First-principles data

* CdZnTe2 in R3m: GGA-PBE lowest optical-branch frequency at the BZ center (negative for an imaginary mode) 35.44 cm⁻¹
* Sc2GaN3 in Immm: GGA-PBE Voigt–Reuss–Hill shear modulus 116.3 GPa, Hill-averaged Young's modulus 291.3 GPa
* Fe3 Mn2 in Fmmm, #69: PET-OMat-S (machine-learned potential) Voigt–Reuss–Hill shear modulus 73.37 GPa, Hill-averaged Young's modulus 189.5 GPa
* B20 MnSi in P213, -1.5% biaxial strain in the (001) plane, other dimensions held: GGA-PBE density of states within about 0.2 eV of the Fermi energy 0.626 states/eV per atom, spin polarization near the Fermi level -45.68 %, maximum atom-resolved spin moment 0.978 μB, mean in-plane stress σ∥ (positive = tensile) -8.187 GPa; vs experiment: unstrained MnSi (cubic B20, P213): ordered moment 0.4 μB (for Mn, 0 K)
* MoRu in P-3m1: r²SCAN unit-cell parameter a 2.734 Å, lattice parameter c 18.23 Å, mass per unit volume 11.09 g/cm3, avg. NN distance rNN 2.681 Å
* Al3 Cu1 Ti2 in Cm, #8: r²SCAN unit-cell parameter a 9.040 Å, cell length b 3.826 Å, lattice parameter c 5.597 Å, mass per unit volume 4.405 g/cm3, avg. NN distance rNN 2.683 Å, lattice angle β of the conventional cell 110.7 degrees
* cubic BaZrO3 in Pm-3m, at 5 GPa: BLYP ν_VRH 0.255, longitudinal wave speed cL in a polycrystal 6.897 km/s, vt (polycrystal) 3.954 km/s, Debye temperature from elastic constants 529.4 K; vs experiment: BaZrO3 (Pm-3m) at ambient pressure: Poisson's ratio 0.237 (polycrystal, 96% dense, 298 K), Debye temperature 544 K (from elastic constants, ultrasonic pulse echo)
* Gd2Sn2O7 in Fd-3m, -1.5% biaxial strain in the (001) plane: rigid-ion Morse (force field) strain energy Es 6.093 meV/atom, mean in-plane stress σ∥ (positive = tensile) -4.973 GPa
* Sb1 Sn1 in Fm3̄m, #225, lattice fixed to that of SnAs: PET-MAD-S 1.6 (machine-learned potential) bulk modulus B 131 GPa
* Al5 N1 P4 in Imm2, #44, -0.8% strain applied along the [010] axis: PET-OMAD-S (machine-learned potential) strain energy Es 0.512 meV/atom, uniaxial tensile stress (negative in compression) -1.138 GPa
* Hf2TiS5Se, sheet, on the lattice of Hf2ZrS5Se: GGA-PBEsol IP 6.12 eV
* Al3As2Sb in Imm2, -1% uniaxial strain along [010]: GGA-PBEsol volume 24.8 A^3/atom
* Nb in Im3̄m, #229, +2% equibiaxial strain in (001), other strain components zero: optB88-vdW density of states within about 0.2 eV of the Fermi energy 1.645 states/eV per atom, Fermi velocity averaged over the Fermi surface 5.225 10⁵ m/s, mean in-plane stress σ∥ (positive = tensile) 6.971 GPa
* lonsdaleite (C) in P6₃/mmc, #194, (101̄0) biaxial strain, ε = -4.5%: RPBE volume 5.3 A^3/atom; vs experiment: unstrained C (P63/mmc): volume 5.56 Å³/atom (diffraction)
* C1 Ca1 N2 in R3̄m, #166, +2.4% strain applied along the [112̄0] axis: GGA-PBEsol electron effective mass 0.62 m0
* Cd1 Mg2 S4 Zn1 in P4mm, #99: MACE-MPA-0 (machine-learned potential) formation energy -0.94 eV per atom
* Pb1 Se1, 2D sheet, in-plane strain: -1.2%, biaxial: GGA-PBE hole conductivity effective mass (directional harmonic mean) 0.122 m0, strain energy Es 3.510 meV/atom, average in-plane stress (tensile positive) -0.950 N/m
* GeSi2O6 in C2, +2% biaxial strain in the (001) plane: GGA-PBEsol unit-cell parameter a 8.843 Å, cell length b 5.025 Å, lattice parameter c 5.475 Å, mass per unit volume 3.069 g/cm3, avg. NN distance rNN 1.639 Å, shortest O nearest-neighbour distance 1.623 Å
* Cd1 O4 S1 in I4̄, #82: GGA-PBE (remark: doubtful) hole conductivity effective mass (directional harmonic mean) 4.351 m0
* O2 Zr1 in P4₂/nmc, #137: B3LYP calculated lowest direct bandgap 6.066 eV; vs experiment: O2 Zr1 (tetragonal, P42/nmc): smallest direct gap 5.87 eV (film, nanostructure, 5 nm layers in Al2O3 nanolaminate, Al2O3 absorption subtracted, optical transmission and reflection)
* HfTiO4 in P-421m, +1% uniaxial strain along [100]: GW (G0W0@PBE) calculated VBM–CBM gap 3.81 eV; vs experiment: HfTiO4 (orthorhombic, Pbcn): optical gap 3.42 eV (film, annealed, indirect allowed transition, XPS Hf:Ti 0.38:0.62, optical absorption)
* As1 Hg1 Pt1 in P4/nmm, #129, pressurized to 1.5 GPa: GGA-PBE unit-cell parameter a 3.891 Å, lattice parameter c 7.603 Å, mass per unit volume 13.58 g/cm3, avg. NN distance rNN 2.555 Å, first-shell ⟨d⟩ at the Pt site 2.457 Å
* Al1 Cu1 O6 Ti2 in R3, #146, -2.25% equibiaxial strain in (0001), other strain components zero: rev-vdW-DF2 (remark: doubtful) electron effective mass 2.75 m0
* Cu1 Ga1 O2 in R3m, #160, +1.5% strain applied along the [112̄0] axis: GGA-PBEsol density of states within about 0.2 eV of the Fermi energy 0.348 states/eV per atom, strain energy Es 0.576 meV/atom, uniaxial tensile stress (negative in compression) 1.153 GPa
* C4 Mo1 Ta1 W2 in Amm2, #38: r²SCAN mass per unit volume 13.45 g/cm3, avg. NN distance rNN 2.207 Å, unit-cell parameter a 2.846 Å, cell length b 5.883 Å, lattice parameter c 10.22 Å, average of the 6 shortest interatomic distances from the C site 2.218 Å
* Al4 P1 Sb3 in Pmm2, #25: r²SCAN formation energy -0.33 eV per atom
* Sr2BiNbO6 in I4/m, at 2.5 GPa: GGA-PBEsol electron effective mass 0.57 m0
* Ag in Fm3̄m, #225: GGA-PBEsol vt (polycrystal) 1.808 km/s, Debye temperature from elastic constants 237.3 K; vs experiment: transverse speed of sound 1.59 km/s (polycrystal, 293 K), Debye temperature 220 K (approximate, rounded value)
* Co2 Ir1 Ti1 in P4/mmm, #123, (110) biaxial strain, ε = +1%: GGA-PBEsol density of states within about 0.2 eV of the Fermi energy 1.113 states/eV per atom, Fermi velocity averaged over the Fermi surface 2.973 10⁵ m/s, strain energy Es 3.703 meV/atom, mean in-plane stress σ∥ (positive = tensile) 5.211 GPa
* Fe3 Ni1 O4 in Pmmm, #47, +2% equibiaxial strain in (001), other strain components zero: GGA-PBEsol maximum atom-resolved spin moment 3.668 μB, mean in-plane stress σ∥ (positive = tensile) 10.35 GPa
* Al1 In2 P3 in I4̄m2, #119: MACE-MPA-0 (machine-learned potential) Voigt–Reuss–Hill shear modulus 35.19 GPa, Hill-averaged Young's modulus 91.90 GPa, elastic stiffness constant C11 136.0 GPa, elastic stiffness constant C12 35.18 GPa, elastic stiffness constant C13 64.09 GPa, elastic stiffness constant C33 110.9 GPa
* Mg1 S1 in P6₃mc, #186, +2% equibiaxial strain in (0001), other strain components zero: GGA-PBEsol εs 7.0; vs experiment: unstrained Mg1 S1 (rock salt, Fm-3m): static permittivity 11